First-principles data

When La [I4/mmm] is calculated with PET-OMat-S (machine-learned potential), the cell volume per atom is 37.4 Å3/atom. Measurements on La (Fm-3m) find a volume of 37.03 Å³/atom (diffraction).
When CdLa2Mg4Pt [Amm2] is calculated with AM05, the cell volume per atom is 24.2 Å3/atom.
When wurtzite AlSb [P63mc] is calculated with PBEsol, the cell volume per atom is 29.3 Å3/atom. Experimentally, AlSb (F-43m) has a volume of 28.86 Å³/atom (diffraction).
When MoP2 [Cmc21] is calculated with MACE-MPA-0 (machine-learned potential), the cell volume per atom is 14.3 Å3/atom.